Calculated properties

OsGaCl6 (space group R-3m); PET-OMat-S (machine-learned potential) (remark: not the ground state); mean atomic volume: 36.8 Å3/atom
ordered ZrS₀.₅Se₀.₅Te (space group P3m1, no. 156), +1.6% uniaxial strain along [11-20]; optB88-vdW; mean atomic volume: 28.0 Å3/atom
ZnCuAgGeTe₄ (space group I-4, no. 82), +0.75% biaxial strain in the (001) plane; r2SCAN; mean atomic volume: 29.0 Å3/atom
LaPtTe (space group P-6m2); PET-OMat-S (machine-learned potential); mean atomic volume: 25.7 Å3/atom
ordered Mg₀.₂Cd₀.₈S₀.₄Se₀.₆ (space group R3m, no. 160); MS-PBEl; mean atomic volume: 27.5 Å3/atom
Al2TeSe4 (space group I4/m), -3% uniaxial strain along [110]; PBEsol+D3(BJ); mean atomic volume: 22.9 Å3/atom
Rh₂BaB₂ (space group I4/mmm, no. 139); vdW-DF-cx; mean atomic volume: 17.0 Å3/atom [measured: volume 17.24 Å³/atom (diffraction)]
2H delafossite AlAgO₂, +2% biaxial strain in the (0001) plane; OFR2; mean atomic volume: 11.3 Å3/atom [measured: unstrained AlAgO2 (P63/mmc): volume 11.09 Å³/atom (diffraction)]
SbGa2Al3As6 (space group P3m1); GFN1-xTB (tight binding); mean atomic volume: 23.5 Å3/atom
TaPt (space group Pmma), -2% uniaxial strain along [001]; HSE06; mean atomic volume: 15.9 Å3/atom
CsCl-type MgAu; PBEsol; mean atomic volume: 17.3 Å3/atom [measured: volume 17.31 Å³/atom (diffraction)]
Si₅C (space group Imm2, no. 44), at 3 GPa; PBEsol; mean atomic volume: 15.8 Å3/atom
Ti₂K₂O₅ (space group C2/m, no. 12); r2SCAN-L; mean atomic volume: 15.6 Å3/atom
RbKMgH4 (space group I4mm), at 20 GPa; r2SCAN; mean atomic volume: 11.1 Å3/atom
AuKCl₂ (space group C2/m, no. 12); MS-B86bl; mean atomic volume: 43.3 Å3/atom
BaGa2Si2 (space group P-3m1); PBEsol; mean atomic volume: 23.2 Å3/atom